## strontium titanate (I4/mcm), W diffusing interstitially, tetragonal, +6 charge state
hybrid DFT (HSE06) results
remark: In r2SCAN a form with the displaced host atom further from the guest, or the host further rearranged, lies up to 0.1 eV below the lowest compact form
three-dimensional migration energy: 3.62 eV

## K3OCl (Pnma), (100) surface plane, terminated by 2 K over Cl, from the bulk band edges
hybrid DFT (HSE06) results
remark: The ionisation energy lies outside the usual range, so it may be wrong
ionization potential: 2.03 eV

## Ir2Ca2Ge (C2/c), (11-1) surface plane, terminated by Ca over Ge
DFT (r2SCAN) results
surface relaxation Δz of the outer Ca atoms (relative to the slab center, outward positive): -0.04 Å

## Cd2GeP4 (Pnma), (101) surface, ending in 2 Cd over P
DFT (r2SCAN) results
depth of empty surface states below the conduction band minimum: 0.41 eV
azimuthally averaged tensile surface stress: 0.6 N/m

## SbOF (Pbca)
hybrid DFT (HSE06) results
calculated Eg (1L): 4.96 eV

## KLYF (P21/c), Ba substituting for K, growth conditions giving the lowest defect formation energy
r²SCAN with HSE06 band edges results
defect formation energy with EF halfway between the VBM and CBM: -2.25 eV

## Co2V2O11Se2 (P21/m)
r²SCAN+U results
volume: 13.1 A^3/atom
observed: volume 13.02 Å³/atom (292 K, diffraction)

## monoclinic zirconia (P21/c), interstitial F next to F substituting for O
PBE0 results
remark: F_O–F_i(+2) can rearrange into a lower defect; F_O–F_i can rearrange into a lower defect
(+2/+1) thermodynamic transition level above the valence band edge: 0.80 eV

## NiYGe3 (Cmmm), neutral Ni-site vacancy, Ni-rich regime
DFT (r2SCAN) results
ΔEf: 1.02 eV

## Ta0.75Ho0.25B2 (P6/mmm), random-alloy phase
DFT (r2SCAN) results
volume: 9.6 A^3/atom

## Au2PdNiBa8 (P2/m), (001) surface plane, terminated by a half layer of Ba over 2 Au
DFT (r2SCAN) results
E_vac − EF: 2.50 eV

## Ca2PdO4 (Pbam), Nd on Ca's site, in equilibrium with the phases into which the crystal would decompose
r²SCAN with HSE06 band edges results
remark: further charges may be stable
defect formation energy with EF halfway between the VBM and CBM: 0.25 eV

## Al2BeSiN4 (I-42m), interstitial H
r²SCAN with HSE06 band edges results
(+1/-1) thermodynamic transition level above the valence band edge: 3.70 eV
(+1/-1) thermodynamic transition level below the conduction band edge: 0.98 eV

## Hg2BeTe3 (Cmc21), interstitial H, in the growth that favours it most
r²SCAN+rVV10 with HSE06 band edges results
defect formation energy with EF halfway between the VBM and CBM: 1.83 eV

## BiGe4Te5 (Immm), (001) surface plane, terminated by Ge over Te, Te, Ge and Ge
r²SCAN+rVV10 results
E_vac − EF: 4.45 eV

## M'-thulium tantalate, (001) surface plane, terminated by a half layer of O over a half layer of O and O
DFT (r2SCAN) results
surface relaxation Δz of the outer O atoms (relative to the slab center, outward positive): -0.33 Å

## CuAu-ordered GaAlN2 (P-4m2), self-trapped hole
DFT (r2SCAN) results
remark: no self-trapped carrier was found
energy gain upon self-trapping: 0.00 eV

## marcasite iron ditelluride (Pnnm)
r²SCAN with HSE06 band edges results
p-type pinning level above the valence band edge: -0.61 eV
n-type Fermi-level limit below the conduction band edge: 0.21 eV

## AlCo2U2 (P4/mbm), (100) surface plane, terminated by a half layer of Al over Co
DFT (r2SCAN) results
azimuthally averaged tensile surface stress: 1.9 N/m

## ZnBa2F6 (I4/mmm), (116) surface plane, terminated by F over a half layer of F and Ba
DFT (r2SCAN) results
surface energy: 0.53 J m-2

## MnSrSeO6 (P312), (11-20) surface plane, terminated by O over O and O, from the bulk band edges
r²SCAN+U results
CBM depth below vacuum: 4.58 eV

## InCuLa (P-62m), (11-21) surface plane, terminated by CuIn over La
DFT (r2SCAN) results
E_vac − EF: 3.74 eV

## monoclinic gallium oxide, Sn substituting for Ga next to Fe substituting for Ga
PBE0 results
pairing energy (positive means attraction) for Fe_Ga (q = 0) + Sn_Ga (q = +1) ⇌ (Fe_Ga–Sn_Ga) (q = +1): 0.03 eV
pairing energy (positive means attraction) for Fe_Ga (q = -1) + Sn_Ga (q = +1) ⇌ (Fe_Ga–Sn_Ga) (q = 0): 0.46 eV

## Ti2GeSi3 (C2221), neutral Ge vacancy, Ge-rich
DFT (r2SCAN) results
remark: ends as Si on Ge's site beside a vacancy of Si
formation energy of the unrelaxed defect: 2.29 eV
net moment change: 0.0 Bohr magnetons